DFT results

- BiN₂Y₂ (I4/mmm): r2SCAN theoretical density 6.132 g/cc, mean nearest-neighbour (NN) spacing 2.543 Å, lattice parameter a 3.932 Å, lattice constant c 14.53 Å, ⟨dNN⟩ (N site, 4-fold coordination) 2.230 Å
- Mn2IrZn2PtAl2 (P-4m2): HSEsol average volume per atom 14 Å³/atom
- BaCaMnO₄ (I4mm), +0.5% uniaxial strain along [001]: HSE06 magnetic moment 0.0 μ_B/atom
- Ag₄CoCuW₂ (P4/mmm): r2SCAN theoretical density 12.43 g/cc, mean nearest-neighbour (NN) spacing 2.590 Å, lattice parameter a 3.662 Å, lattice constant c 9.183 Å, ⟨dNN⟩ (Ag site, 12-fold coordination) 2.821 Å
- HoFe3B2 (P6/mmm): PBEsol calculated Eg 0.0 eV
- MoNbNiPt (Pmmm): SCAN (remark: doubtful: it includes the strain energy of another functional's geometry) heat of formation -0.4 eV per atom
- AgInSe2 (R-3m): PBEsol average volume per atom 22 Å³/atom; vs experimental value: AgInSe2 (I-42d): volume = 27.00 Å³/atom (diffraction)
- AsB₂In₂P₃ (P3m1): PBEsol (remark: doubtful: it relaxed to a cell whose proportions differ from the given one's by over 8%) average volume per atom 17 Å³/atom
- Co₅IrTi₆ (Immm), -2% uniaxial strain along [010]: r2SCAN magnetic moment 0.5 μ_B/atom
- C₁₄H₁₂N₂O₄ (P1̄), at 3 GPa: rVV10 (remark: doubtful) effective mass of electrons 3.96 m_0
- Co₂Nb₃Rh (Cm), at 12 GPa: optPBE-vdW average volume per atom 14 Å³/atom
- Ti2Rh2ZnGa (C2/m): LDA (remark: doubtful: it includes the strain energy of another functional's geometry) heat of formation -0.6 eV per atom
- Au₃Cu₂La₂ (C2/m), at 1 GPa: PET-OMAD-S (machine-learned potential) average volume per atom 20 Å³/atom
- Cl₆PdRa (R3̄m): PBEsol elastic stiffness coefficient c13 19.03 GPa, elastic stiffness coefficient c33 70.20 GPa, elastic stiffness coefficient c44 12.64 GPa, Poisson's ratio νH in the Hill approximation 0.313, longitudinal wave velocity of the polycrystalline aggregate 2.975 km s⁻¹, transverse elastic wave velocity in the polycrystal 1.553 km s⁻¹
- Cr₅Fe₃ (Cmmm): MACE-MPA-0 (machine-learned potential) K0 173 GPa
- YVO4 (I41/amd), +2% biaxial strain in the (100) plane: r2SCAN mh* (harmonic average over directions) 4.210 m_0, strain energy per atom 9.920 meV atom⁻¹, average in-plane stress (σxx + σyy)/2 (tensile > 0) 5.979 GPa
- H₄K₂Ni (I4/mmm), +0.75% shear strain between [001] and [100]: r2SCAN strain energy per atom 0.027 meV atom⁻¹, shear stress component 0.065 GPa
- CoNbRu (P6₃/mmc): BEEF-vdW heat of formation -0.2 eV per atom
- Ge2SeTe, sheet, +0.75% biaxial strain in its plane: vdW-DF-cx (remark: doubtful) conduction band minimum below the vacuum level 3.6 eV
- KMn2F7 (Cmmm): r2SCAN average volume per atom 14 Å³/atom
- In4SeS3 (Cm): PET-MAD-S 1.6+D3(BJ) (machine-learned potential) lowest optical-branch frequency at the BZ center (negative for an imaginary mode) 41.59 cm^-1
- BaCaNbO₆Sc (R3): r2SCAN heat of formation -3.4 eV per atom
- Mg₃Pb₂S₄Se₂Zn (P1), -1.5% biaxial strain in the (001) plane: HSE06 average volume per atom 26 Å³/atom
- Co2NiPtAl4 (Pmm2): HSE06 magnetic moment 0.3 μ_B/atom